Calculated properties

orthorhombic CaCdZn2S4 (No. 38), +0.75% uniaxial strain along [100]
functional: PET-MAD-S 1.6 (machine-learned potential)
average volume per atom: 23.6 A^3/atom

ScInAl2N4 (R3m), +1% biaxial strain in the (0001) plane
functional: DFT-PBEsol
average volume per atom: 10.3 A^3/atom

CdZn3Se2STe (Cm)
functional: DFT-PBEsol
average volume per atom: 24.2 A^3/atom

rhombohedral Pr2AlNiO6 (No. 148)
functional: DFT-r2SCAN
average volume per atom: 10.9 A^3/atom

orthorhombic Sr2Ru4Ge2AsP (No. 38)
functional: AM05
average volume per atom: 18.3 A^3/atom

trigonal Cd8S7Se (No. 156)
functional: Stillinger-Weber (force field)
average volume per atom: 25.2 A^3/atom

monoclinic Ir2Cu2Rh (No. 12)
functional: HSE03
average volume per atom: 13.3 A^3/atom

tetragonal Ti5Ni3 (No. 123)
functional: HSEsol+SOC
average volume per atom: 13.8 A^3/atom

rhombohedral Ga7PAs4Sb2 (No. 160)
functional: DFT-r2SCAN
average volume per atom: 24.1 A^3/atom

rhombohedral ZrS2 (No. 166), +3% biaxial strain in the (0001) plane
functional: r²SCAN+rVV10
average volume per atom: 24.3 A^3/atom

orthorhombic InBiO4 (No. 65)
functional: DFT-r2SCAN
average volume per atom: 13.4 A^3/atom

tetragonal CoGa2 (No. 123)
functional: vdW-DF3-opt2
average volume per atom: 14.7 A^3/atom

tetragonal MnAg2 (No. 129)
functional: DFT-PBEsol
remark: not the ground state
average volume per atom: 15.5 A^3/atom

wurtzite SiC, +1% uniaxial strain along [11-20]
functional: Tersoff (force field)
average volume per atom: 10.2 A^3/atom
lab value: unstrained SiC (P63mc): volume 10.34 Å³/atom (diffraction)

monoclinic MgGeO3 (No. 11), +2.4% biaxial strain in the (001) plane
functional: rVV10
average volume per atom: 12.7 A^3/atom
lab value: unstrained MgGeO3 (C2/c): volume 10.88 Å³/atom (293 K, diffraction)

rhombohedral CaMgBiCl (No. 166)
functional: rVV10
average volume per atom: 28.7 A^3/atom